Simulation summary

Calculations on Co12W2Ta (I4/m, #87) with DFT-PBEsol yield a density of 12.36 g/cm³, a mean distance to the nearest neighbour of 2.439 Å, a lattice constant a of 5.655 Å, a lattice constant c of 10.55 Å, a mean distance from Ta to its 12 nearest neighbours of 2.557 Å and a mean distance from W to its 12 nearest neighbours of 2.523 Å.

With MACE-MPA-0 (machine-learned potential), we obtain for erbium on the lutetium site (Er_Lu) in fergusonite lutetium niobate (1 out of 4) a substitution energy of 0.02 eV.

Calculations on TiPd2Zn3 (P4mm) with DFT-PBEsol yield a volume of 14.3 Å³/atom.

Calculations on the (11-20) surface of Cu2Ag (P-3m1, #164) (5.4-Å-thick slab) with DFT-HSE06 yield a density of states within about 0.2 eV of the Fermi level of 0.238 states/eV per atom.

With r2SCAN+D3(BJ), we obtain for TaHf2S3Se3 (P3m1, #156) a density of states within about 0.4 eV of the Fermi level of 0.258 states/eV per atom.

With DFT-HSE06, we obtain for a neutral S vacancy (site 5 of 6) in Cd2Hg3ZnS6 (P3m1) (48-atom cell) a calculated widest gap near the Fermi level of 1.343 eV and a calculated gap between filled and empty levels of 1.343 eV.

Calculations on the (100) surface of Na2TlPS4 (I-42m) (7.0 Å film) with DFT-r2SCAN yield an electron affinity of 3.19 eV.

Calculations on tantalum on the scandium site (Ta_Sc) in Cu5Sc (F-43m, #216) (1 out of 4) with DFT-r2SCAN yield a density of states within about 0.4 eV of the Fermi level of 0.481 states/eV per atom.

Calculations on Mg2Y3Au2AgIn (Amm2) with DFT-PBEsol yield a formation energy of -0.63 eV/atom.

With DFT-PBEsol, we obtain for ordered Cd0.4Zn0.6S0.8Se0.2 (I-4m2, #119) an elastic constant C13 of 59.00 GPa, an elastic constant C33 of 91.18 GPa, an elastic constant C44 of 34.31 GPa, a Poisson's ratio (Hill average) of 0.338, a longitudinal speed of sound in a polycrystal of 4.635 km/s and a transverse speed of sound in a polycrystal of 2.296 km/s.

Calculations on strontium stannate (R-3c, #167) with PET-OMat-S+D3(BJ) (machine-learned potential) yield a volume of 13.5 Å³/atom. In the lab, SrSnO3 (Pnma) shows a volume of 13.13 Å³/atom (diffraction).

Calculations on AlTlAgCuS4 (I-4, #82) with DFT (LDA) yield an elastic constant C44 of 31.73 GPa, a highest zone-centre vibration of the computed cell of 432.0 cm⁻¹, a Poisson's ratio (Hill average) of 0.362, a longitudinal speed of sound in a polycrystal of 4.500 km/s, a transverse speed of sound in a polycrystal of 2.095 km/s and an elastic Debye temperature of 254.9 K.

With rVV10, we obtain for a two-dimensional structure of ordered MgBr0.5I1.5 (Pm, #6) (layer count 2) an ionization energy of 6.41 eV.

With DFT-PBEsol, we obtain for In6Cu7 (R-3m, #166) a volume of 16.2 Å³/atom.

With DFT-r2SCAN, we obtain for a neutral missing tellurium atom (v_Te) (site 1 of 3) in ordered InTe0.375Se0.25S0.375 (Cm, #8) (48 atoms per supercell) a density of states within about 0.4 eV of the Fermi level of 0.291 states/eV per atom.

With DFT-r2SCAN, we obtain for titanium on the scandium site (Ti_Sc) in Cr4TaSc (F-43m, #216) (1 out of 4) a lattice constant a of 6.933 Å, a mean distance from the doped site to its 16 nearest neighbours of 2.891 Å and a change in volume per atom of -1.136 %.

With DFT-PBEsol, we obtain for Al substituting for Mo in D019 MoCo3 (P63/mmc) (1 in 6) a density of states within about 0.4 eV of the Fermi level of 1.007 states/eV per atom, a net spin moment of the cell of 0.000 μB and a largest spin moment on one atom of 0.000 μB.

Calculations on AlIrF6 (R-3, #148) with DFT-PBEsol yield a shear modulus (Hill average) of 40.48 GPa, a Young's modulus (Hill average) of 94.46 GPa, an elastic constant C11 of 92.48 GPa, an elastic constant C12 of -4.44 GPa and an elastic constant C13 of 42.26 GPa.

With DFT-HSE06, we obtain for sulfur on the tellurium site (S_Te) in ordered CdSe0.5Te0.5 (I-42d, #122) (1 out of 8) (remark: doubtful) a calculated widest gap near the Fermi level of 1.439 eV.

With SCAN, we obtain for the (001) surface of Bi2CaO4 (C2/m, #12) (18.3-Å-thick slab) an ionization energy of 5.82 eV.

With DD-r2SCANH, we obtain for silica (Cmc2_1, #36) a calculated widest gap near the Fermi level of 10.60 eV and a calculated gap between filled and empty levels of 10.60 eV. Experiment gives SiO2 (quartz, P3121) a band gap of 9.0 eV (approximate).

With LDA+SOC, we obtain for a (0001) film of Pt3Zn2 (about 11 Å thick ({111} on the underlying cubic axes), with Ni for the outermost Pt) a work function of 4.95 eV.

With DFT-HSE06, we obtain for zinc on the silicon site (Zn_Si) in Ni2HfSi2 (I4/mmm, #139) (1 out of 10) a density of states within about 0.4 eV of the Fermi level of 0.414 states/eV per atom.

Calculations on the (010) surface of zinc selenide (Pmmn, #59) (18.4-Å-thick slab) with mBEEF yield an electron affinity of 3.92 eV. Experiment gives ZnSe (F-43m) an electron affinity of 4.09 eV (300 K).

Calculations on the (10-10) surface of SrCa2MgAu4 (R-3m) (7.2 Å film) with r2SCAN+D3(BJ)-ATM yield a calculated band gap of 0.00 eV.

With DFT-r2SCAN, we obtain for the (001) surface of Pd4ScAs2 (P4_2/mnm, #136) (6.0-Å-thick slab) a density of states within about 0.2 eV of the Fermi level of 0.588 states/eV per atom.

Calculations on molybdenum on the tantalum site (Mo_Ta) in RuTaK2O6 (Fm-3m, #225) (1 out of 4) with TM (remark: not the ground state; doubtful) yield a density of states within about 0.4 eV of the Fermi level of 0.319 states/eV per atom, a spin polarisation near the Fermi level of 13.33 %, a net spin moment of the cell of 6.994 μB and a largest spin moment on one atom of 1.168 μB.

With r2SCAN+SOC, we obtain for a neutral rhodium antisite on the tungsten site (Rh_W) (site 1 of 2) in Rh2IrW (Amm2, #38) (32-site supercell, all Δμ = 0 relative to the elemental phases) (remark: doubtful: it includes the strain energy of another functional's geometry) a formation energy of 1.51 eV.

With DFT-r2SCAN, we obtain for scandium on the hafnium site (Sc_Hf) (site 1 of 2) in NbTiHf2Si8 (Pm, #6) (1 out of 4) a substitution energy of -0.20 eV.

With DFT-r2SCAN, we obtain for ordered ZrAuAl0.25Ga0.75 (P-43m, #215) a formation energy of -0.66 eV/atom.

With DFT-PBEsol, we obtain for TaNb3B4 (Pm-3m) a transverse speed of sound in a polycrystal of 4.375 km/s and an elastic Debye temperature of 631.2 K.

With DFT-r2SCAN, we obtain for F substituting for O (site 2 of 3) in RbTaP2O8 (C2/m) (1 in 24) a lattice constant a of 8.708 Å, a lattice constant b of 5.299 Å, a lattice constant c of 8.292 Å, a mean distance from the doped site to its nearest neighbour of 1.559 Å and a change in volume per atom of 0.393 %.